Calculated properties

Calculations on CoNi3Si8 [#47] with LDA yield a volume per atom of 12.5 Å³/atom. Calculations on ordered Mg0.5Cd0.5Te0.75Se0.25 [#5] (-1.5% biaxial strain in the (001) plane) with PET-MAD-S 1.6 (machine-learned potential) yield a volume per atom of 32.1 Å³/atom. With PET-OMAD-S+D3(BJ) (machine-learned potential), we obtain for ordered CsAuI1.5Cl1.5 [#42] (+2.4% uniaxial strain along [001]) a volume per atom of 32.6 Å³/atom. With r²SCAN, we obtain for ordered PbZr0.5Ti0.5O3 [#123] (at 3 GPa) a volume per atom of 13.2 Å³/atom. Calculations on 2H-WSSe [#186] with GFN1-xTB (tight binding) yield a volume per atom of 17.8 Å³/atom. Calculations on Ti3MoSi3Ge [Pm] (+3% biaxial strain in the (001) plane) with PET-MAD-S 1.6 (machine-learned potential) yield a volume per atom of 15.3 Å³/atom. With PBEsol, we obtain for barium zinc fluoride [#36] (-0.5% uniaxial strain along [100]) a volume per atom of 14.7 Å³/atom. Experiment gives unstrained BaZnF4 (Cmc21) a volume of 14.81 Å³/atom (100 K, diffraction). With PBEsol, we obtain for RbLuSbI [#160] (at 4 GPa) a volume per atom of 32.5 Å³/atom. With PBE, we obtain for Li2Cr3NbO8 [#166] (remark: not the ground state) a volume per atom of 10.7 Å³/atom. Calculations on ordered Ba0.5Ca0.5HfO3 [#25] with PBE yield a volume per atom of 14.4 Å³/atom. With PBE, we obtain for Mo6Co8Ni8Ge7 [#225] a volume per atom of 12.6 Å³/atom. With PBEsol, we obtain for La3Sc [#44] (+1.2% uniaxial strain along [010]) a volume per atom of 31.8 Å³/atom. With AM05, we obtain for cubic Ba2BiTaO6 (+2% uniaxial strain along [111]) a volume per atom of 16.0 Å³/atom. Calculations on cubic boron phosphide with r2SCAN+rVV10 yield a volume per atom of 11.6 Å³/atom. As measured, it has a volume of 11.68 Å³/atom (diffraction). With MEAM (force field), we obtain for Mn3CoNi4 [#65] (-0.8% biaxial strain in the (001) plane) (remark: doubtful: it relaxed to a cell whose proportions differ from the given one's by over 8%) a volume per atom of 11.4 Å³/atom. With r²SCAN, we obtain for ZrWC2 [#187] (-1.2% biaxial strain in the (0001) plane) a volume per atom of 11.5 Å³/atom. Calculations on RuAl2 [#70] (+2% uniaxial strain along [100]) with PBEsol yield a volume per atom of 13.9 Å³/atom. Calculations on La2MnAlO6 [#123] with CHGNet 0.3.0 (machine-learned potential) yield a volume per atom of 11.7 Å³/atom. Calculations on CuAgIn5Sn [P4mm] (at 0.5 GPa) with PBEsol yield a volume per atom of 21.9 Å³/atom. With SevenNet-0+D3(BJ) (machine-learned potential), we obtain for La4S5O [Cm] (-1.2% biaxial strain in the (001) plane) a volume per atom of 24.8 Å³/atom. Calculations on LiSrIn3P4 [#215] with MACE-MPA-0 (machine-learned potential) yield a volume per atom of 26.8 Å³/atom. Calculations on K2PbF4 [#139] with MACE-MPA-0 (machine-learned potential) yield a volume per atom of 23.4 Å³/atom. Calculations on FeMn2CSn [P4/mmm] with MACE-MPA-0 (machine-learned potential) yield a volume per atom of 12.2 Å³/atom. Calculations on Pb3ZrTi2O9 [#6] (-0.5% uniaxial strain along [010]) with PBEsol yield a volume per atom of 13.2 Å³/atom.